Calculated properties

compound	space group	case	theory	result	observed
trigonal Ge2BiGaTe5	P3m1, trigonal	-	rev-vdW-DF2	volume 29.2 Å³/atom	-
wurtzite CdSe	-	-	PBE	lowest optical phonon frequency at Γ (imaginary shown as negative) 35.13 1/cm	-
SnO	Pmn21	-	LDA	volume 17.3 Å³/atom	SnO (P4/nmm): volume = 17.48 Å³/atom (diffraction)
monoclinic Li2NiTiS4	P2/m, monoclinic	+1% uniaxial strain along [001]	PBEsol	density of electronic states g(E) within roughly 0.2 eV on either side of the Fermi level 0.474 states/eV per atom; spin polarization near the Fermi level -28.11 %; largest single-site spin moment (m_max) 0.234 Bohr magnetons; strain energy Es 0.263 meV atom⁻¹; uniaxial stress σ (positive in tension) 0.611 GPa	-
rhombohedral KHP2O6	R32, rhombohedral	-	PBEsol	volume 8.0 Å³/atom	-
orthorhombic Ti2NbNiSi8	Pmm2, orthorhombic	-	PET-OMat-S (machine-learned potential)	volume 14.2 Å³/atom	-
Al4P3N	P-43m	-	LDA	elastic tensor component C44 76.07 GPa; Poisson's ratio (Hill) 0.264; Vickers hardness (empirical model) 8.943 GPa; speed of sound (longitudinal, polycrystalline) 8.381 km/s; polycrystalline transverse sound velocity 4.747 km/s; Debye temperature ΘD from the average sound velocity 611.6 K	-
tetragonal ZrO2	-	-	CHGNet 0.3.0 (machine-learned potential)	lowest optical phonon frequency at Γ (imaginary shown as negative) -86.84 1/cm	-
TiNiSi2	P4/mmm	-	PBE	volume 12.9 Å³/atom	-
hexagonal RbAg4In6	P-6m2, hexagonal	at 2 GPa	SCAN	density of electronic states g(E) within roughly 0.4 eV on either side of the Fermi level 0.294 states/eV per atom	-
orthorhombic InAlBN3	Cmcm, orthorhombic	-	LDA	calculated min. direct gap 1.201 eV	-
orthorhombic HfTiO4	Pnc2, orthorhombic	+1.2% biaxial strain in the (001) plane	MACE-MPA-0 (machine-learned potential)	volume 11.7 Å³/atom	-